With HSE06@PBE, we obtain for AlGaO$_3$ (space group R-3, no. 148) a theoretical widest gap near the Fermi level of 5.889 eV and a theoretical gap between filled and empty levels of 5.889 eV. Measurements on AlGaO3 (alloy, R-3c) find a band gap of 6.45 eV (film, XPS energy-loss onset).